Calculated properties

Formula & Space group & Case & Method & Remark & Cell volume per atom [Å^3/atom] & lab value \\
\hline
trigonal In4Se3S & P3m1 & biaxial ε_∥ = -2%, (0001) plane & SevenNet-0+D3(BJ) (machine-learned potential) & - & 28 & - \\
zinc-blende SiGe & F-43m & - & GGA-PBE & - & 22 & - \\
hexagonal niobium phosphide (NbP) & P63/mmc & initialized in the NiAs-type phase & GGA-PBE & - & 16 & - \\
rhombohedral Sb & - & [0001] axis strained uniaxially by -0.75% & GGA-PBEsol & - & 29 & unstrained Sb (R-3m): volume 30.20 Å³/atom (diffraction) \\
GaAl2As3 & P3m1 & - & PBEsol+D3(BJ) & - & 22 & - \\
tetragonal intermetallic LaMnAu2 & P4/mmm & biaxial ε_∥ = +2%, (001) plane & PET-OMat-S (machine-learned potential) & - & 22 & - \\
trigonal cadmium zinc oxide (CdZnO2) & P3m1 & biaxial ε_∥ = -1.5%, (0001) plane & SCAN & - & 14 & - \\
NaV6O15F & Amm2 & - & PBE+U & - & 12 & - \\
Mg5ZnO6 & Cmmm & -1% biaxial strain in the (001) plane & rigid-ion Morse (force field) & - & 9 & - \\
hexagonal cesium vanadium iodide (CsVI3) & P63/mmc & FM ordering & GGA-PBEsol & - & 37 & CsVI3 (P63/mmc): volume 38.72 Å³/atom (diffraction) \\
hexagonal Sn & P63/mmc & - & GFN1-xTB (tight binding) & - & 34 & Sn (I41/amd): volume 27.06 Å³/atom (298 K, diffraction) \\
tetragonal intermetallic MnZn3 & P4/mmm & biaxial ε_∥ = +0.75%, (100) plane & GGA-PBE & - & 14 & unstrained MnZn3 (Pm-3m): volume 14.38 Å³/atom (diffraction) \\
orthorhombic lead zirconium tin oxide (Pb3ZrSn2O9) & Pmm2 & biaxial ε_∥ = -0.5%, (001) plane & PET-OMAD-S (machine-learned potential) & - & 14 & - \\
Mn2SeTe & P-6m2 & +0.8% biaxial strain in the (0001) plane & PET-OMat-S (machine-learned potential) & - & 21 & - \\
cubic WO3 & - & - & AM05 & - & 14 & WO3 (P21/c): volume 13.22 Å³/atom (diffraction) \\
monoclinic Zr5CN4 & C2/m & biaxial ε_∥ = -0.8%, (100) plane & GGA-PBEsol & - & 12 & - \\
rhombohedral AlBBi2 & R3m & pressure: 3 GPa & r²SCAN & - & 26 & - \\
tetragonal tungsten sulfide (WS3) & P4/nmm & pressure: 3 GPa & PBE+D3(BJ) & - & 26 & - \\
orthorhombic SnSi3O8 & Cmmm & [001] axis strained uniaxially by -1.6% & rigid-ion Morse (force field) & - & 9 & - \\
LaB6 & Pm-3m & -0.75% uniaxial strain along [001] & SCAN & - & 10 & unstrained LaB6 (Pm-3m): volume 10.26 Å³/atom (diffraction) \\
trigonal magnesium zinc oxide (Mg2ZnO3) & P-3m1 & biaxial ε_∥ = -2.4%, (0001) plane & rigid-ion Morse (force field) & - & 9 & - \\
orthorhombic In7PAs3Sb3 & Imm2 & biaxial ε_∥ = -3%, (001) plane & GGA-PBE & - & 31 & - \\
baddeleyite-type TiO2 & P21/c & - & PET-OMat-S+D3(BJ) (machine-learned potential) & - & 10 & volume 8.68 Å³/atom (diffraction) \\
cubic intermetallic Li2AuSn & F-43m & - & SevenNet-l3i5 (machine-learned potential) & - & 18 & volume 16.68 Å³/atom (diffraction) \\
Li2AuGa & F-43m & at 5 GPa & LDA & - & 13 & Li2AuGa (F-43m) at ambient pressure: volume 14.81 Å³/atom (diffraction) \\
monoclinic indium gallium aluminum sulfide (In2GaAlS6) & Cm & - & GGA-PBEsol & - & 22 & - \\
orthorhombic platinum nickel germanide (PtNiGe2) & Pmn21 & biaxial ε_∥ = -0.5%, (001) plane & GGA-PBEsol & - & 15 & - \\
rhombohedral intermetallic W4Cr & R-3m & biaxial ε_∥ = -3%, (11-20) plane & GGA-PBEsol & - & 14 & - \\
rhombohedral intermetallic PtNi5Al2 & R-3m & - & EAM (force field) & - & 12 & - \\
trigonal cadmium zinc telluride (CdZnTe2) & P3m1 & - & LDA & - & 30 & - \\
rhombohedral MgCdGe2O6 & R3 & - & GGA-PBE & - & 11 & - \\
quadruple perovskite CaCu3Ru4O12 & - & - & LAK & doubtful: the cell isn't fully relaxed & 11 & volume 10.25 Å³/atom (diffraction) \\